Within RPBE, a (010)-oriented Bi1 Rh1 Sb1 surface (space group P21/c, monoclinic) is found to have a γ_surf of 0.62 J m-2.

Within DFT-r2SCAN, Bi7 O48 Ru16 Ti1 (space group P-31m, trigonal) is found to have a volume per atom of 12.3 Å3/atom.

Ag1 F1 Sr1 Te1 (space group P4/nmm, tetragonal) was studied in DFT-HSE06, where its calculated bandgap energy equals 2.29 eV.

Within the study of a defect (r²SCAN, against HSE06's band edges), Cu on In's site in SrIn2O4 (space group Pnma) is found to have an energy of formation of the defect with the Fermi energy at the gap centre, in the growth limit that favours it of 1.14 eV.

N_i in Cd4 S3 Se1 (space group Pmn21, orthorhombic) was studied in the study of a defect in HSE06 (with r²SCAN's lattice and size correction), where its donor ionisation energy E_C − E_D calculated with HSE06 equals 0.66 eV and its HSE06 ionization energy of the deepest defect level, measured from the nearer band edge equals 0.66 eV.

In the lab, Ga4 Li1 Y1 (P-6m2) shows a volume of 18.48 Å³/atom (diffraction). Within DFT-r2SCAN, Ga4 Li1 Y1 (space group P-6m2, hexagonal) is found to have a volume per atom of 18.4 Å3/atom.

Within DFT-r2SCAN, a (113)-oriented Fe3 Pd8 surface (space group C2/m, monoclinic) is found to have a CO adsorption energy (r2SCAN) of -1.482 eV.

Within r²SCAN+rVV10, Cl8 I3 Sb1 (space group P-1, triclinic) is found to have a formation energy per atom of -0.59 eV per atom.

a (321)-oriented Al1 Hf2 surface (space group I4/mcm, tetragonal) was studied in DFT-r2SCAN, where its E_vac − E_F equals 3.92 eV.

As1 P2 Sr3 (space group P-62m, hexagonal) was studied in DFT-HSE06, where its net magnetic moment μ equals 0.00 Bohr magnetons per atom.

Within a fit to the RPA's screening (on r²SCAN's bands), Ba3CdNb2O9 (space group P-3m1) is found to have a screening parameter of 1.41 Å⁻¹.

Within r²SCAN+rVV10, Ag2GeSe2S (space group Cmc21) is found to have an incompressibility of 52 GPa.

Within GW (G0W0@r²SCAN), Br5 Nd3 S2 (space group Pnma, orthorhombic) (remark: 4f levels left out) is found to have a calculated bandgap energy of 4.75 eV.

Cu2 O5 Sc2 (space group Pna21, orthorhombic) was studied in r²SCAN+U, where its formation energy per atom equals -2.53 eV per atom.

O_i in C1 Hf1 Ta1 (space group Pnma, orthorhombic) was studied in DFT-r2SCAN, where its binding energy of an extra oxygen atom to the host lattice equals 4.25 eV, its lattice volume expansion due to a single oxygen interstitial equals 0.7 Å³ and its net spin moment change of the simulation cell after inserting one oxygen atom equals 0.00 μB.

eta-Mo3Co3C was studied in DFT-r2SCAN, where its formation energy per atom equals 0.00 eV per atom.